Computed values

Crystal  Space group  System  expt.  Method  Calculated band gap Eg [eV]
Cl6HgPb  R-3  -  -  hybrid DFT (HSE06)  1.60
GeNiTi  Pnma  +1.5% biaxial strain in the (001) plane, other dimensions held  -  HISS  0.00
Mo2Si6W  C222  -  -  hybrid DFT (HSE06)  0.39
AlGaN3Sc  I4mm  at 4 GPa  -  SCAN  1.20
Al2S3  Imm2  -  Al2S3 (α, P61): band gap = 4.1 eV (300 K)  PBE0  3.78
3C-Ag  -  +3% biaxial strain in the (111) plane  unstrained Ag (Fm-3m): band gap = 0 eV (a metal, no gap)  HSEsol  0.00
In5N3P2  R-3m  -  -  hybrid DFT (HSE06)  0.00
AgH6NaPt  P312  -  -  hybrid DFT (HSE06)  2.70
Mg3MnO4  Pm-3m  -  -  PBEsol+SOC  1.09
AcO6ScTe  P312  -  -  r2SCANh  4.64
InGa2AlP4  P3m1  -  -  DFT (PBEsol)  1.00
Te3Ti  P2_1/m  at 4 GPa  -  HSE06+D3(BJ)  0.00
Ag2Pd3Zn  P4/mmm  -  -  HISS+SOC  0.00
CeIn3Pt  I4mm  -  -  hybrid DFT (HSE06)  0.00
diamond-cubic Ge  Fd-3m  -  -  hybrid DFT (HSE06)  0.74
AgK2Sb  Cmcm  -1.5% uniaxial strain along [100]  -  DFT (r2SCAN)  1.40
SnTe  R-3m  -  SnTe (rock-salt, Fm-3m): band gap = 0.3 eV (0 K, direct)  optPBE-vdW  0.00
HfIrAuSn  I-4m2  -  -  DFT (PBEsol)  0.00
InMgNiPd  F-43m  -  -  DFT (PBEsol)  0.00
AsBaClMg  P4/nmm  -  -  DFT (PBEsol)  1.53
BaCO3  R3m  +1% biaxial strain in the (0001) plane  -  hybrid DFT (HSE06)  6.35
ordered Hf0.5Zr0.5SiO4  I-4  -1.2% biaxial strain in the (001) plane  -  HSEsol  6.10
Ag2Al2SeS3  C2  -  -  TPSSh  2.64
Ba3PtO4  I4/mmm  +1% biaxial strain in the (001) plane  -  DD-r2SCANH  3.73